Computed values

LaThPbSb (No. 25) / DFT-PBEsol / formation enthalpy -0.75 eV per atom
PrPt₆B₂ (No. 166) / DFT (r2SCAN) / formation enthalpy -0.72 eV per atom
Ba₂SmSbO₆ (No. 225) / DFT (r2SCAN) / formation enthalpy -2.89 eV per atom
Y₂Se₃ (No. 70) / r²SCAN+rVV10 / formation enthalpy -2.19 eV per atom
Li2PtSi3 (P-6m2) / DFT (r2SCAN) / formation enthalpy -0.35 eV per atom
Ra₂Rh₅B₄ (No. 69) / DFT (r2SCAN) / formation enthalpy -0.41 eV per atom
Ca₂RuH₆ (No. 225) / r²SCAN+rVV10 / formation enthalpy -0.72 eV per atom
Hg2CrO5 (C2/m) / DFT (r2SCAN) / formation enthalpy -1.09 eV per atom
Li₂Mo₅Ni₁₂ (No. 71) / DFT (r2SCAN) / formation enthalpy 0.00 eV per atom
Ba₂BiNbO₆ (No. 225) / DFT (r2SCAN) / formation enthalpy -2.69 eV per atom
KBr (No. 194) / DFT (r2SCAN) / formation enthalpy -1.96 eV per atom [lab value: KBr (Fm-3m): formation enthalpy -393.9 kJ/mol, or -2.041 eV/atom (compiled standard enthalpy)]
BiCd₂O₂(PO₄) (No. 19) / DFT (r2SCAN) / formation enthalpy -1.80 eV per atom
Ba2Y2Rh7 (P-3m1) / DFT-PBE / formation enthalpy -0.42 eV per atom
CsNi₂Sn₆ (No. 127) / DFT-PBE / formation enthalpy -0.17 eV per atom
Zn₂GeS₄ (No. 121) / r²SCAN+rVV10 / formation enthalpy -0.72 eV per atom
Pr₂Co₂Si₂I (No. 15) / DFT (r2SCAN) / formation enthalpy -0.86 eV per atom